First-principles data

half-Heusler MnNiSb (space group F$\bar{4}$3m) was studied in vdW-DF3-opt2, where its spin moment of manganese equals 3.57 Bohr magnetons and its spin moment of nickel equals 0.30 Bohr magnetons. As measured, MnNiSb (F-43m) has an ordered moment of 3.85 μB (for Mn, XMCD sum rules) and an ordered moment of 0.19 μB (for Ni, 15 K, polarized neutron scattering).
Within revPBE+D3, orthorhombic NaV$_2$O$_5$ (space group Pmmn) is found to have a static ε$_r$ of 11.9. As measured, it has a static permittivity of 15.8 (single crystal, along b, 300 K, oscillator fit to infrared reflectivity).
Within optB86b-vdW, TmPO4 (space group I41/amd) is found to have a lattice constant a of 6.821 Å and a c-axis length of 5.978 Å. Experiment gives it a = 6.83, c = 5.98 Å (xenotime, single crystal, single-crystal X-ray diffraction).
spinel cadmium indium sulfide was studied in r²SCAN+D3, where its static ε$_r$ equals 12.3. Experimentally, it has a static permittivity of 17.
Within r²SCANh, layered monoclinic germanium disulfide (on the r2SCAN+rVV10 structure) is found to have a calculated smallest valence-to-conduction band separation at the same k-point of 3.40 eV.
Within MS2, CsCl-type ruthenium aluminide is found to have a magnetic moment of 0.00 μB per atom.
Within PBE0, monoclinic BiVO$_2$(SeO$_3$)$_2$ (space group P2$_1$/c) is found to have a calculated E$_{gap}$ of 4.61 eV.
K2Hg3Sn2S8 (space group Aea2) was studied in r²SCAN+D3, where its calculated smallest valence-to-conduction band separation at the same k-point equals 2.28 eV.
Within DFT-r2SCAN, corundum-type titanium(III) oxide (space group R$\bar{3}$c) is found to have a cohesive energy of 6.73 eV atom⁻¹. Experiment gives it a cohesive energy of 6.641 eV per atom (heats of formation).
HoAu2 (space group I4/mmm) was studied in vdW-DF3-opt2, where its formation enthalpy equals -0.93 eV atom⁻¹.
α-VIr (space group Cmmm) was studied in AM05, where its magnetic moment equals 0.00 μB per atom.
monoclinic Eu$_2$O$_2$(SO$_4$) (europium oxysulfate) (space group C2/c) was studied in vdW-DF2, where its spin moment of europium equals 6.08 Bohr magnetons and its spin moment of oxygen equals 0.25 Bohr magnetons.
orthorhombic Rb$_2$AgVS$_4$ (space group Fddd) was studied in vdW-DF3-opt2, where its lattice constant a equals 5.758 Å, its b lattice parameter equals 13.182 Å and its c-axis length equals 22.758 Å. Measurements on it find a = 5.82, b = 13.359, c = 23.184 Å (diffraction, on the paper's own axes).
LuRh$_2$ Laves phase was studied in DFT-r2SCAN, where its formation enthalpy equals -0.78 eV atom⁻¹.
Within vdW-DF2, beta-iron selenide (space group P4/nmm) is found to have a formation enthalpy of -0.28 eV atom⁻¹. In the lab, it shows a formation enthalpy of -69 kJ/mol (298 K).
karrooite (magnesium dititanate) was studied in DFT-HSE06, where its formation enthalpy equals -3.15 eV atom⁻¹. As measured, it has a formation enthalpy of -2509 kJ/mol (298 K, NIST-JANAF thermochemical tables).
monoclinic La$_2$O$_2$(SO$_4$) (lanthanum oxysulfate) (space group C2/c) was studied in HSEsol, where its calculated smallest valence-to-conduction band separation at the same k-point equals 6.99 eV. When it is measured, the band gap is 5.3 eV (monoclinic).
Within DFT-r2SCAN, monoclinic tungsten trioxide (space group P2$_1$/c) is found to have a cohesive energy of 6.42 eV atom⁻¹. Measurements on WO3 (P21/c) find a cohesive energy of 6.3217 eV per atom (atomisation enthalpy at 298 K).
hexagonal Ti$_2$CS (space group P6$_3$/mmc) was studied in DFT-PBEsol, where its aggregate shear modulus equals 145 GPa, its orientation-averaged Young's modulus equals 350 GPa, its ν (polycrystalline) equals 0.203, its stiffness matrix element C11 equals 358 GPa, its stiffness matrix element C12 equals 106 GPa and its stiffness matrix element C13 equals 116 GPa. Experimentally, it has a shear modulus of 125 GPa (hexagonal 211 MAX phase, ceramic, 300 K, ultrasonic echo-pulse), a Young's modulus of 290 GPa (211 MAX phase) and a Poisson's ratio of 0.16 (ultrasonic pulse-echo sound velocities).
Within BEEF-vdW, tetragonal CsAuCl3 perovskite (space group I4/mmm) is found to have a lattice constant a of 7.750 Å and a c-axis length of 11.387 Å. Experiment gives it a = 7.51, c = 10.89 Å (K7_6).
hcp scandium (space group P6$_3$/mmc) was studied in vdW-DF2, where its stiffness matrix element C33 equals 98.7 GPa, its stiffness matrix element C44 equals 28.7 GPa and its stiffness matrix element C66 equals 30.1 GPa. When it is measured, the C33 is 105.1 GPa (α, close-packed hexagonal, single crystal, 300 K), the C44 is 27.7 GPa (hcp, single crystal, 298 K) and the C66 is 29.8 GPa (hcp, 300 K).
Within HSEsol, magnesium aluminate spinel is found to have an atomic volume of 9.3 A^3/atom. In the lab, MgAl2O4 (Fd-3m) shows a volume of 9.87 Å³/atom (diffraction).
Within revPBE+D3, MAX-phase V$_2$GeC is found to have a formation enthalpy of -0.56 eV atom⁻¹.
Within revTPSS, scheelite zirconium germanate is found to have a lattice constant a of 4.899 Å and a c-axis length of 10.595 Å. Experimentally, ZrGeO4 (I41/a) has a = 4.866, c = 10.55 Å (X-ray diffraction).
Within vdW-DF2, antifluorite magnesium germanide is found to have a formation enthalpy of -0.31 eV atom⁻¹. In experiments on it, the formation enthalpy is -120 kJ/mol (most negative of the published measurements).
Within r²SCAN+D4, rhombohedral PdCrO$_2$ (space group R$\bar{3}$m) is found to have an atomic volume of 11.5 A^3/atom.
rocksalt rubidium fluoride (space group Fm$\bar{3}$m) was studied in r²SCAN+D3, where its stiffness matrix element C33 equals 70.1 GPa, its stiffness matrix element C44 equals 8.9 GPa and its stiffness matrix element C66 equals 8.9 GPa. Measurements on RbF (Fm-3m) find a C44 of 9.6 GPa (rocksalt, low-temperature limit).
Within r²SCAN0, tetragonal LaCuOSe (lanthanum copper oxyselenide) (space group P4/nmm) is found to have an atomic volume of 18.2 A^3/atom. As measured, it has a volume of 18.19 Å³/atom (diffraction).
Within revTPSS, cubic cadmium fluoride is found to have an atomic volume of 13.3 A^3/atom. In the lab, it shows a volume of 13.03 Å³/atom (diffraction).
Within HSE06+D3, LiF (space group Fm-3m) is found to have a highest vibrational frequency at Γ including longitudinal-transverse optical splitting of 682 cm^-1 and a ν$_{LO}$(Γ) of 682 cm^-1. Experimentally, LiF (Fm-3m) has a zone-centre LO phonon of 659 cm⁻¹ (NaCl type).
Within r²SCANh, Yb2CdS4 (space group Fd-3m) is found to have a formation enthalpy of -1.79 eV atom⁻¹.
titanite-type CaSi$_2$O$_5$ was studied in LDA, Reuss's bound, as under hydrostatic pressure, where its bulk modulus K equals 174 GPa. As measured, it has a bulk modulus of 178.2 GPa (titanite A2/a, isothermal, A2/a phase stable above about 0.2 GPa, K' fixed at 4, high-pressure X-ray diffraction).